DFT results

According to GGA-PBE, ordered CdS$_{0.2}$Te$_{0.8}$ (I4/mmm, no. 139) (at 1.5 GPa) has a lattice constant a of 4.210 Å, a lattice constant c of 30.07 Å, a density of 6.884 g/cm³, a mean distance to the nearest neighbour of 2.867 Å and a mean distance from the Cd site to its 6 nearest neighbours of 2.991 Å. At the GGA-PBEsol level, Si$_8$C$_5$Ge$_3$ (Pm, no. 6) shows a volume of 13.3 Å³ per atom. According to SevenNet-l3i5 (machine-learned potential), Si4SSe7 (C2) has a formation energy of -0.46 eV per atom. At the GGA-PBE level, Ga$_3$YN$_4$ (Cmmm, no. 65) (lattice parameters set to YAl$_3$N$_4$ values) shows a mean distance to the nearest neighbour of 2.104 Å and a mean distance from the Ga site to its 6 nearest neighbours of 2.137 Å. According to GGA-PBEsol, HfWO5 (Pmc21) has a calculated smallest direct gap of 0.863 eV. At the PW91 level, 1T-platinum ditelluride shows a density of states within about 0.2 eV of the Fermi level of 0.434 states/eV per atom. At the GGA-PBE level, ordered PtGe$_{0.5}$Si$_{0.5}$ (Pmc2$_1$, no. 26) ((001) in-plane biaxial strain of +1%) shows a density of states within about 0.2 eV of the Fermi level of 0.263 states/eV per atom, an energy relative to the unstrained cell of 2.316 meV/atom and a mean in-plane stress, positive in tension of 2.206 GPa. At the PBE0@PBE level, ordered Si$_{0.5}$Ge$_{0.5}$ (C2/m, no. 12) ((100) plane strained biaxially by +1.5%, remaining dimensions unchanged) shows a calculated smallest direct gap of 1.541 eV. At the LDA level, TaZr (R$\bar{3}$m, no. 166) shows a density of states within about 0.2 eV of the Fermi level of 1.392 states/eV per atom and a mean Fermi velocity of 5.084 10⁵ m/s. At the SevenNet-0 (machine-learned potential) level, TaRu$_2$VO$_8$ (Cmm2, no. 35) shows a shear modulus (Hill average) of 61.33 GPa, a Young's modulus (Hill average) of 167.5 GPa, a Poisson's ratio (Hill average) of 0.365, a longitudinal speed of sound in a polycrystal of 6.439 km/s, a transverse speed of sound in a polycrystal of 2.965 km/s and an elastic Debye temperature of 445.2 K. According to GW (G0W0 from PBEsol), ordered NaBr$_{0.75}$Cl$_{0.25}$ (Pm$\bar{3}$m, no. 221) (at 2 GPa) has a calculated smallest direct gap of 7.172 eV. According to LDA, Y2Sc4AlN7 (R3m) has a calculated band gap of 0.00 eV. At the PBE+D3(BJ) level, t-platinum dibismuthide shows a calculated band gap of 0.00 eV. When it is measured, the band gap is 0 eV (trigonal layered, metallic, no gap). According to MACE-MPA-0 (machine-learned potential), Li3SeS2 (P4/mmm) (remark: without LO-TO splitting) has a highest zone-center phonon frequency of 260 cm⁻¹. At the PBEsol+D3(BJ) level, Ga$_2$AgAu (Fm$\bar{3}$m, no. 225) (at 3 GPa) shows a density of states within about 0.2 eV of the Fermi level of 0.383 states/eV per atom and a mean Fermi velocity of 10.34 10⁵ m/s. According to GGA-PBE, MoSiC2 (R3m) (remark: doubtful: it includes the strain energy of another functional's geometry) has a formation energy of 0.26 eV per atom. At the GGA-PBEsol level, ordered GaP$_{0.5}$As$_{0.5}$ (P3m1, no. 156) shows a lattice constant a of 3.911 Å, a lattice constant c of 12.90 Å, a density of 4.769 g/cm³ and a mean distance to the nearest neighbour of 2.388 Å. At the MACE-MPA-0+D3(BJ) (machine-learned potential) level, wurtzite mercuric selenide shows a bulk modulus of 44 GPa. Measurements on HgSe (F-43m) find a bulk modulus of 50 GPa. According to HSE, BaO$_2$ (barium peroxide) (I4/mmm, no. 139) (lattice parameters set to SrO$_2$ values) has a calculated smallest direct gap of 4.127 eV. At the WC level, YGa$_4$InN$_6$ (P3m1, no. 156) shows a hole mass (harmonic mean over directions) of 0.581 m_e. According to GW (G0W0 from PBE), H$_2$Sb$_2$HfO$_6$ (P$\bar{3}$m1, no. 164) (at 6 GPa) has a calculated band gap of 4.12 eV. At the Stillinger-Weber (force field) level, ordered Hg$_{0.5}$Zn$_{0.5}$S (P3m1, no. 156) (uniaxially strained by -0.8% along [0001]) shows an energy relative to the unstrained cell of 0.411 meV/atom and a uniaxial stress, positive in tension of -0.723 GPa. At the GGA-PBEsol level, Ti$_2$SnPb$_3$O$_9$ (Pm, no. 6) shows a mean distance from the Sn site to its 6 nearest neighbours of 2.059 Å. At the SCAN level, alpha-quartz germanium oxide (P3$_2$21, no. 154) shows an energy relative to the rutile structure of 89.59 meV/atom.